First-principles data

Q: What does r2SCAN+rVV10//rev-vdW-DF2 give for the loss of one H atom from adsorbed BH3 to the Mo(110) surface, leaving BH2* and H*, at a (CH3)3CN precoverage of 1.7 per nm² (periodic surface cell of 1.75 square nanometres) (remark: the same calculation in rev-vdW-DF2 missed its lab check on clean surfaces' barriers)?
A: The activation barrier from the adsorbed reactant is 0.30 eV and the reverse activation barrier from the separately adsorbed products is 0.70 eV.

Task: estimate the RPBE result for Mn substituting for Ru at the coincidence interface of RuAl(110) with N-terminated TiN(111) (1.64 nm² of interface per solute atom, surface cell ratio 13:21, relative rotation 11.3°, residual TiN strain 1.7% / -1.2%) (remark: the same calculation in r2SCAN missed its lab check; an idealized interface, with no sites tried inside the TiN).
Answer: Rice-Wang change in the work of separation per solute atom (negative if embrittling) (solute on the RuAl fracture surface) 0.30 eV

Task: estimate the transition-state theory on r2SCAN+rVV10 result for the reaction Si-H* + HfCp2Me2 → Si-Hf(C5H5)2Me* + CH4 (HfCp2Me2 = bis(cyclopentadienyl)dimethylhafnium) on Si(100)-(2×1):H with one H per dimer atom (A = 1.18 nm², P = 10 Pa) (remark: this method missed its lab check on sticking probabilities).
Answer: Arrhenius activation energy of the reaction from the adsorbed state (250 °C) 0.96 eV, log10 of the prefactor of the reaction from the adsorbed state in s⁻¹ (250 °C) 11.3, log10 of the rate constant of the reaction from the adsorbed state in s⁻¹ (250 °C) 2.0, log10 of the reverse rate constant in s⁻¹ (250 °C) -5.6 and log10 of the reaction probability per collision (250 °C) -11.4

Task: estimate the HSE06 result for O-site N in amorphous In-Ga mixed oxide ([In]:[Ga] = 2:1) (site: O, original coordination: 2 Ga (1.86, 1.94 Å) + 1 In (2.26 Å), Fermi level: CBM, reference states: ½N2 and ½O2) (remark: a learned potential made the glass; not checked against measurements, and a related check on crystals missed; one site in one model).
Answer: formation energy (charge +1) 4.85 eV and formation energy (charge -1) 3.86 eV

Q: What does HSE06-D3(BJ)//r2SCAN+rVV10 give for C6H6 adsorbed on amorphous SiO2 surface with an OH density of 4.1 nm⁻² (1.45 nm² periodic slab model) (remark: not checked against measurements; one patch of a glass that a learned potential made; the slab has a lower form)?
A: The molecular adsorption energy (negative if bound) is -0.78 eV.

Q: What does RPBE//r2SCAN+rVV10 give for the reaction HCl(g) → HCl(surface, split or whole) on hydroxylated rutile SnO2(110), with 4.7 terminal OH and 4.7 bridging OH per nm², after adsorbing 3.1 HCl per nm² (1.29 nm² cell) (remark: not checked against measurements; sensitive to the slab's thickness)?
A: The mean reaction energy (from zero up to this coverage) is -0.62 eV and the mean reaction energy (from 1.6 per nm² up to this coverage) is -0.54 eV.

Task: estimate the binary-encounter-Bethe (BEB) theory on Hartree-Fock orbitals with an ωB97M-V threshold result for gaseous BaMe (name: methylbarium) (remark: not checked against measurements; too low, as an outer core shell is left out).
Answer: total electron-impact ionization cross section at 50 eV 10.7 Å², total electron-impact ionization cross section at 70 eV 9.84 Å², total electron-impact ionization cross section at 100 eV 8.59 Å², total electron-impact ionization cross section at 200 eV 5.93 Å², total electron-impact ionization cross section at 500 eV 3.15 Å² and total electron-impact ionization cross section at 1000 eV 1.84 Å²

Q: What does LAK on r2SCAN geometries give for a Zn atom (bonded to 4 O; 3.60 Å from the defect) at interstitial H (charge +1; as a hydroxyl; nearest metals In at 2.5 Å, In at 2.5 Å, In at 3.0 Å, In at 3.0 Å and In at 3.0 Å) in amorphous In-Ga-Zn oxide (In:Ga:Zn = 5:1:3) (remark: such values missed their lab check; a learned potential made the glass)?
A: The quadrupole coupling C_Q of ⁶⁷Zn is -22.9 MHz.

Q: What does r2SCAN+rVV10 give for magnesium-doped tetragonal Hf0.5Zr0.5O2 (space group P42/nmc) with Mg on 3.12% of its cation sites and compensating vacancies on 1.56% of its O sites (epitaxially strained to the (001) plane of the polar phase at +1% biaxial strain, in its own lowest-energy orientation, single Zr16Hf15MgO63 SQS) (remark: the tetragonal cell is distorted, and is tetragonal only on average)?
A: The density is 7.891 g/cm³ and the effective polar phonon frequency is 214 cm-1.

Q: What does RPBE give for Rh3 Sc1 in Pm-3m, #221 (remark: not checked against measurements)?
A: The product ρλ of resistivity and mean free path (constant mean free path) is 7.61 ×10⁻¹⁶ Ω m².

Task: estimate the r2SCAN+rVV10//rev-vdW-DF2 result for Al4 Zr5 in P6_3/mcm, #193.
Answer: formation energy -0.47 eV per atom
In experiments on it, the formation enthalpy is -468 kJ/mol (Knudsen effusion).

Q: What does r2SCAN with HSE06 band edges give for the point defect Ga_Pb in tetragonal PTO (at the chemical-potential limit giving the lowest formation energy, Δμ(Ga) = -1.18 eV, Δμ(Pb) = 0 eV (elemental references)) (remark: not checked against measurements)?
A: The formation energy with Fermi level at valence band top (charge +1) is -0.06 eV, the formation energy with Fermi level at valence band top (charge 0) is 2.01 eV, the formation energy with Fermi level at valence band top (charge -1) is 4.04 eV and the formation energy with Fermi level in mid gap is 1.47 eV.

Task: estimate the r²SCAN result for Nb- and N-doped o-ZrO2 (Pca2₁), Nb on 6.25% of cation sites and N on 3.12% of anion sites (stress-free, Zr30Nb2O62N2 SQS supercell, one configuration).
Answer: mean static permittivity (at fixed strain) 27.3, static permittivity along the long axis a (at fixed strain) 22.0, static permittivity along b (at fixed strain) 29.5 and static permittivity along the polar axis c (at fixed strain) 30.5

Task: estimate the r2SCAN+rVV10 result for wurtzite GaN doped with 33.3% In on the cation sites ((0001) film, 0% biaxial strain, Ga32In16N48 SQS cell, homogeneous polarization switching via the h-BN-like structure) (remark: not checked against measurements).
Answer: switching barrier 519.9 meV per formula unit, energy of the reversed state relative to the start, with the dopants left in place 0.2 meV per formula unit and spontaneous polarization (half the charge switched along c) 124.0 μC/cm²

Task: estimate the r2SCAN+rVV10 result for the band of the Si-H stretch of SiH bonded to two Cl and Si (one mode per cell) at the reacting site after the step SiH2Cl2(g) → SiHCl2* + H* (at the two atoms of one dimer (bare Si and bare Si)) on clean Si0.5Ge0.5(001)-2×1 (slab model with a cell area of 2.5 nm²) (remark: not checked against measurements; this method's intensities are noisy on Si and Ge, and weak ones by twofold or more; the product may have lower forms).
Answer: infrared intensity (per cell, field normal to the surface) 0.2 km/mol

Q: What does r2SCAN+rVV10 give for GaMe3 adsorbed on amorphous InGaZnO4 with 6.9 OH per nm² (not dissociated, surface concentration 0.86E14 cm-2) (remark: one small patch, and a learned potential made the glass; the surface is metastable, as it has a lower form; at best metastable, as a reacted form is lower in r2SCAN+rVV10)?
A: The net Bader charge on the adsorbate is -0.03 e and the vacuum level shift on adsorption is 0.34 eV.

Task: estimate the r2SCAN on r2SCAN+rVV10 geometries result for a surface O atom (bonded to H, and to C of the adsorbate; donating an H bond to O; 0.2 Å below the adsorbate-free surface's top heavy atom) beside reacted HCHO (turned into CH3O2 (with OH from the slab, on Hf)) on OH-terminated amorphous HfO2 (6.7 OH nm⁻²) (coverage 0.84 × 10¹⁴ cm⁻²) (remark: one small patch, and a learned potential made the glass; other products may be lower).
Answer: Bader charge of O (ground state) -1.23 e and Bader charge of O (with the core hole, counting its charge) -0.79 e

Task: estimate the r²SCAN result for C in Fd-3m (under a constant hydrostatic pressure of 8 GPa, in tension along [100], other stresses relaxed, stress and strain counted from the hydrostatic state).
Answer: transverse strain (perpendicular to the load and to [010], at 45% tensile strain) 3.1 %

Task: estimate the r2SCAN+rVV10 result for NbCl5 on a clean germanium (100) surface, p(2×2) reconstruction with asymmetric (buckled) dimers (not dissociated, surface concentration 0.78E14 cm-2) (remark: partly dissociated, with a bond stretched by over 18%).
Answer: deformation energy of the surface 0.42 eV, deformation energy of the adsorbate 1.52 eV, interaction energy of the deformed adsorbate and surface -3.86 eV, nonlocal dispersion term of the adsorption energy -0.46 eV, zero-point energy change on adsorption 0.01 eV and highest harmonic wavenumber of the adsorbate 412 cm-1

Q: What does r2SCAN+rVV10 give for O-deficient orthorhombic Pca2_1 ZrO2 with uncompensated vacancies on 1.56% of the O sites ((111)-oriented layer strained 0% along both in-plane axes, Zr32O63 cell) (remark: not checked against measurements)?
A: The mean static permittivity (at fixed strain) is 25.0, the static permittivity normal to the film (at fixed strain) is 25.2, the mean optical permittivity is 5.28, the static permittivity along the long axis a (at fixed strain) is 21.6, the static permittivity along b (at fixed strain) is 26.8 and the static permittivity along the polar axis c (at fixed strain) is 26.7.

Q: What does RPBE//r2SCAN+rVV10 give for the reaction SiMe3(NMe2) → SiMe3* + NMe2* (dissociative adsorption) on bare WO3(001) slab of the monoclinic polymorph (1.08 nm² simulation cell) (remark: r2SCAN+rVV10 missed its lab check on barriers; the path was followed in a higher electronic state)?
A: The activation barrier (from the adsorbed state) is 1.81 eV, the transition-state energy (relative to the separated reactants) is 3.04 eV and the overall barrier (largest rise from any state to a later one) is 3.04 eV.

Task: estimate the r2SCAN+rVV10//rev-vdW-DF2 result for the dissociation of adsorbed CHCOH into adsorbed CCOH and H on Ru(0001) (remark: not checked against measurements).
Answer: reaction energy (each species adsorbed separately) -0.06 eV

Q: What does LAK on r2SCAN geometries give for GaAs (F-43m) with Se on 3.7% of the As sites (8.1×10²⁰ cm⁻³) (periodic array of neutral dopants, at the undoped r2SCAN lattice, no spin-orbit coupling) (remark: the same calculation in HSE06 missed its lab check)?
A: The rise of the absorption edge (undoped host with as many electrons in rigid bands) is 0.661 eV, the optical effective mass (undoped host with as many electrons in rigid bands) is 0.217 m_e and the unscreened plasma energy (undoped host with as many electrons in rigid bands) is 2.27 eV.

Q: What does rev-vdW-DF2 give for solid Ga2(C7H13N2)2(Me)4 (C7H13N2 has SMILES CC(C)[N-]C1=NCCC1) (molecular crystal, space group P21/c, 2 formula units per primitive cell, hypothetical packing copied from the Al analogue) (remark: this method missed its lab check on differences between like compounds; melting and decomposition are ignored; this method overstates metal-organics' vapor pressures, on average over tenfold; this functional's sublimation energies depend on the pseudopotentials)?
A: The log10 of the vapor pressure in Pa (25 °C) is -0.7, the log10 of the vapor pressure in Pa (75 °C) is 2.1, the log10 of the vapor pressure in Pa (125 °C) is 4.2 and the sublimation temperature at a vapor pressure of 1 Torr is 349 K.

Task: estimate the r²SCAN result for the point defect S_O in alpha-aluminum oxide (charge 0, atom: O with 4 Al at 1.83 to 2.09 Å, 2.7 Å from the defect).
Answer: Bader charge of O (ground state) -1.67 e and change in the Bader charge of O (from the perfect crystal) 0.00 e

Q: What does r2SCAN-D4/SMD//B3LYP-D4 give for the aqueous reaction of H2O2 with GeH(GeH3)2-GeH3 (a model cluster for germanium) that oxidizes the Ge–Ge bond (single-step oxidation in 1 M etchant, 3 extra water molecules treated explicitly) (remark: this method missed its lab check)?
A: The Gibbs energy of the reactant complex relative to the separated reactants (25 °C) is 26.0 kJ/mol, the Gibbs energy of the transition state relative to the separated reactants (2 Ge-O bonds form, Ge-Ge breaks, O-O breaks and 4 H transfers, 25 °C) is 109.0 kJ/mol and the Gibbs energy of the product complex relative to the separated reactants (25 °C) is -316.7 kJ/mol.

Q: What does HSE06-D3(BJ)//r2SCAN+rVV10 with a ωB97M-V cluster correction give for the reaction Cl* + H* → HCl(g) (recombinative desorption) at two bonded surface atoms (Ge-Cl and Sn-H) on otherwise H-terminated Ge(110) (1.36 nm² simulation cell) (remark: r2SCAN+rVV10 missed its lab check on barriers)?
A: The activation barrier is 2.09 eV and the reverse barrier (from the adsorbed products) is 0.59 eV.

Task: estimate the PBEsol result for Pca2_1 HfO2:Mo with 6.25% Mo and 3.12% charge-compensating vacancies, both on the cation sublattice (stress-free, one Hf29Mo2O64 SQS, homogeneous ferroelectric reversal along the tetragonal-mediated path) (remark: the same calculation in r2SCAN+rVV10 missed its lab check; the tetragonal structure is distorted; real films switch at far lower fields).
Answer: intrinsic coercive field from the path's steepest slope (forward) 18.6 MV/cm and intrinsic coercive field from the path's steepest slope (backward) 11.5 MV/cm

Q: What does rev-vdW-DF2 give for a layer of CHC adsorbed on the nickel/silicon-terminated (010) face of NiSi (indexed with b < a < c) (periodic surface cell of 1.16 square nanometres) (remark: not checked against measurements)?
A: The mean formation energy per adsorbate (0.9 per nm², against CH4(g) and H2(g)) is 2.82 eV.

Task: estimate the PBEsol + transition-state theory with r2SCAN vibrations result for substitutional Zr on the Si sublattice paired with a single Si vacancy in Zr2Si (dizirconium silicide) in I4/mcm, #140 (remark: the same calculation in r2SCAN missed its lab check on diffusion in compounds).
Answer: log10 of the defect's own diffusion coefficient in cm²/s at 300 °C (along c) -20.3

Q: What does r2SCAN+rVV10 give for a surface O atom (bonded to 2 H and Zn; donating an H bond to Cl, donating an H bond to O; 0.7 Å above the adsorbate-free surface's top heavy atom) beside reacted SiCl4 (split into Cl3Si (on O) and Cl (on Zn)) on (0001)-oriented wurtzite-phase ZnO, surface-hydroxylated to 5.6 bridging OH groups/nm² (coverage 0.92 × 10¹⁴ cm⁻²) (remark: the slab has an unscreened polarization field; other products may be lower)?
A: The shortest bond length O-H is 0.98 Å, the longest bond length O-H is 0.99 Å, the bond length O-Zn is 2.07 Å, the hydrogen-bond length from H to its acceptor (donated to Cl) is 2.32 Å and the hydrogen-bond length from H to its acceptor (donated to O) is 1.70 Å.

Q: What does HSE06 on r2SCAN geometries give for Si3Ge (P-4m2) containing 1.5×10²¹ Sn atoms/cm³ in place of 12.5% of the Ge atoms (ordered alloy, neutral dopants in a periodic supercell, undoped r2SCAN lattice parameters, without SOC) (remark: not checked against measurements)?
A: The shift of the valence band edge on doping (aligned at the host's cores) is 0.055 eV, the spectral weight kept by the valence band edge is 97 %, the share of the valence band edge on Sn is 7.0 %, the shift of the conduction band edge on doping (aligned at the host's cores) is -0.020 eV, the spectral weight kept by the conduction band edge is 98 % and the share of the conduction band edge on Sn is 6.7 %.